| Compound | Method | a-axis length [Å] | Cell parameter along the c axis [Å] | observed |
|---|---|---|---|---|
| hexagonal Laves phase HfAl$_{2}$ | OFR2 | 5.210 | 8.615 | a = 5.25, c = 8.68 Å |